Simulation summary

With DFT (PBE), we obtain for the (010) surface of ZrPtSi [Pnma] (7.8 Å film) a work function of 4.39 eV.
With DFT (PBE), we obtain for the (100) surface of Mg4PdZn [C2/m] (5.1 Å film) a work function of 3.53 eV.
Calculations on the (010) surface of Ni2GeSi [P21/m] (10.1 Å film) with DFT (PBE) yield a work function of 4.75 eV.
With r2SCAN+rVV10, we obtain for a sheet of tetragonal FeTe [P4/nmm] (2 layers) a work function of 4.81 eV. Experimentally, FeTe (P4/nmm) has a work function of 4.43 eV (film, 10 layers, (001) face, UPS).
With r2SCAN+D3(BJ), we obtain for the (0001) surface of LiHg3 [P63/mmc] (9.6 Å film) a work function of 3.87 eV.
Calculations on the (0001) facet of C40 chromium disilicide (10.6 Å slab) with DFT (PBE) (remark: doubtful) yield a work function of 4.24 eV. In the lab, CrSi2 (P6222) shows a work function of 3.78 eV.
Calculations on the (001) surface of In [I4/mmm] (13.5 Å film) with DFT (PBEsol) yield a work function of 4.11 eV. In the lab, In (tetragonal, I4/mmm) shows a work function of 4.12 eV.
With DFT (PBEsol), we obtain for the (0001) facet of Zr3N2 [R-3c] (5.2 Å slab) a work function of 4.52 eV.
Calculations on the (010) facet of Ca2AgGa [Amm2] (4.1 Å slab) with DFT (PBE) yield a work function of 1.64 eV.
Calculations on the (100) facet of ThRu2Ge2 [I4/mmm] (8.5 Å slab) with DFT (r2SCAN) yield a work function of 4.23 eV.
With DFT-LDA, we obtain for a sheet of nickel selenide [P4/nmm] (1L nanosheet) (remark: doubtful) a work function of 4.59 eV.
With revPBE, we obtain for the (001) facet of HfCuGe [I4/mmm] (6.7 Å slab) a work function of 3.19 eV.
Calculations on a (110) film of CrCo (thickness ≈ 9 Å, indexed as {100} in the underlying cubic cell, W substituted for the outermost Cr) with DFT-LDA yield a work function of 4.91 eV.
Calculations on a Si substitutional on In in a sheet of indium monoselenide (on 1 of 18 sublattice sites) with PBE+D3 (remark: doubtful) yield a work function of 4.05 eV.
Calculations on the (010) facet of Pt3NiSi4 [P2_1/m] (5.3 Å slab) with r2SCAN+rVV10 yield a work function of 4.81 eV.
Calculations on the (11-20) surface of Si3CGe2 [P3m1] (7.3 Å film) with DFT (PBE) yield a work function of 4.59 eV.